Computed values

1. ZnGeTe₂ in P3m1, trigonal: rev-vdW-DF2 ΔHf -0.2 eV/atom
2. NaSrInF₆ in P312, trigonal: HSE06+BSE lowest direct exciton binding energy 2.350 eV, optical gap (lowest bright exciton) 5.545 eV, index of refraction at 589 nm (excitons included) 1.502
3. Ag3AuTeSe in R3, -0.8% biaxial strain in the (0001) plane: PET-MAD-S 1.6 (machine-learned potential) E(ε) − E(0) 0.727 meV atom⁻¹, avg. in-plane stress (+ = tension) -0.589 GPa
4. Li4RaSb2 in R-3m: HSEsol bulk modulus 31 GPa
5. CsTl₂I₃ in P3̄m1, trigonal, lattice fixed to that of CsK₂I₃: HSE mean distance to the closest neighbouring atom 3.643 Å, average Tl-site bond length (6 nearest neighbors) 3.602 Å
6. W₂TiMoS₈ in Pmm2, orthorhombic: HSE average DOS within approximately ±0.4 eV of the Fermi level 0.172 states/eV per atom
7. TiCo₂Ni in P4/mmm, tetragonal: AM05 net magnetization 0.4 μB per atom
8. MgSF in C2/m: SevenNet-0 (machine-learned potential) lowest Γ-point phonon frequency excluding acoustic modes (imaginary reported as negative) 34.03 1/cm
9. rock-salt TiN in Fm-3m, -1.2% biaxial strain in the (111) plane: HISS average volume per atom 9 Å3/atom; vs experiment: unstrained TiN (Fm-3m): volume 9.49 Å³/atom (diffraction)
10. Sn2S3Te in P3m1: rVV10 lowest Γ-point phonon frequency excluding acoustic modes (imaginary reported as negative) 24.29 1/cm
11. KGaSnS₄ in I4̄, tetragonal: vdW-DF2 ΔHf -0.9 eV/atom
12. TaRhCoCu in F-43m: AM05 average volume per atom 13 Å3/atom